LAK gives Ru1 V1 [P4/nmm, #129] a mean atomic volume of 14.0 Å^3/atom. As measured, Ru1 V1 (Pm-3m) has a volume of 13.50 Å³/atom (diffraction). GGA-PBEsol gives As2 Ga2 In1 P1 [Cm, #8] a mean atomic volume of 23.6 Å^3/atom. HISS predicts that H1 K1 Na1 P1 [P3m1, #156] has a mean atomic volume of 23.1 Å^3/atom. GGA-PBEsol gives Ir2 Mg1 [Fd-3m, #227] a mean atomic volume of 16.2 Å^3/atom. In experiments on Ir2 Mg1 (P63/mmc), the volume is 16.17 Å³/atom (diffraction). HISS gives SrAg2In [F-43m] a mean atomic volume of 24.8 Å^3/atom. r²SCAN predicts that Sr3PdAl3Ge2 [P-62m] has a mean atomic volume of 23.1 Å^3/atom. PET-OMAD-S (machine-learned potential) predicts that Ir1 Pt1 Rh1 Ti1 [Pmmm, #47] (under uniaxial strain of -1.5% in the [100] direction) has a mean atomic volume of 14.0 Å^3/atom. CAM-B3LYP predicts that Al3NPAs [P3m1] (+1% uniaxial strain along [1-100]) has a mean atomic volume of 17.6 Å^3/atom. GGA-PBEsol predicts that Al3 In1 La1 [I4mm, #107] has a mean atomic volume of 22.1 Å^3/atom. optB86b-vdW gives lithium hafnate (Li2HfO3) [Cmmm, #65] a mean atomic volume of 10.6 Å^3/atom. r2SCAN+D3(BJ) predicts that Mg6 S5 Te1 [Cm, #8] has a mean atomic volume of 24.9 Å^3/atom. HSE06 predicts that Ba2 Ca1 Nb1 O6 [C2/m, #12] has a mean atomic volume of 15.3 Å^3/atom. optB88-vdW predicts that Al1 Ga1 Mg6 [P4/mmm, #123] has a mean atomic volume of 20.6 Å^3/atom. PET-OMat-S (machine-learned potential) predicts that CaAlGa3 [I-4m2] has a mean atomic volume of 20.6 Å^3/atom. SevenNet-0 (machine-learned potential) gives Ag2 Ca2 La2 S5 Se1 [Cm, #8] a mean atomic volume of 24.6 Å^3/atom. PET-OMat-S (machine-learned potential) gives Ge2 Nb1 Sn1 [Pmc2_1, #26] a mean atomic volume of 20.0 Å^3/atom. HSE06 gives Mg2 O1 S3 Sn1 [Cm, #8] a mean atomic volume of 21.4 Å^3/atom. PET-OMat-S (machine-learned potential) predicts that Cd1 Cu2 S4 Ti1 [I-42m, #121] (under uniaxial strain of -1.5% in the [100] direction) has a mean atomic volume of 20.4 Å^3/atom. LDA predicts that F6 Ga1 Sc1 [R-3, #148] has a mean atomic volume of 12.2 Å^3/atom. HSE06 gives Ge1 Pb5 Sn2 [Pm, #6] (+3% (001) biaxial strain) a mean atomic volume of 39.2 Å^3/atom. r²SCAN predicts that RbNa2Sc3S6 [Cm] has a mean atomic volume of 22.1 Å^3/atom. GGA-PBEsol predicts that Ag2AuCu [P4/mmm] has a mean atomic volume of 15.4 Å^3/atom. GGA-PBEsol predicts that Al2 S1 Se2 [Imm2, #44] has a mean atomic volume of 23.6 Å^3/atom. rVV10 gives ZnPd2In [Fm-3m] a mean atomic volume of 16.6 Å^3/atom. SevenNet-l3i5 (machine-learned potential) gives Cl1 F3 Pd1 Rb2 [Amm2, #38] a mean atomic volume of 24.6 Å^3/atom. r2SCAN+D3(BJ)-ATM gives Cd1 Pt1 Rh1 Zn1 [Pmmm, #47] a mean atomic volume of 15.1 Å^3/atom. optB88-vdW predicts that zinc-blende indium nitride has a mean atomic volume of 16.0 Å^3/atom. When InN (P63mc) is measured, the volume is 15.39 Å³/atom (diffraction). r²SCAN gives Sr6AsN [C2/m] (-2% uniaxial strain along [100]) a mean atomic volume of 39.9 Å^3/atom. LDA predicts that Cu2 Ge2 Y1 Zr1 [P-6m2, #187] has a mean atomic volume of 16.7 Å^3/atom. r²SCAN gives B1 Li2 S4 Sc1 [I-4, #82] a mean atomic volume of 19.1 Å^3/atom. HSE06 gives PtS [P42/mmc] a mean atomic volume of 18.6 Å^3/atom. Measurements on PtS (P42/mmc) find a volume of 18.36 Å³/atom (diffraction). SevenNet-0 (machine-learned potential) gives Mo1 Ta1 [Amm2, #38] a mean atomic volume of 17.0 Å^3/atom.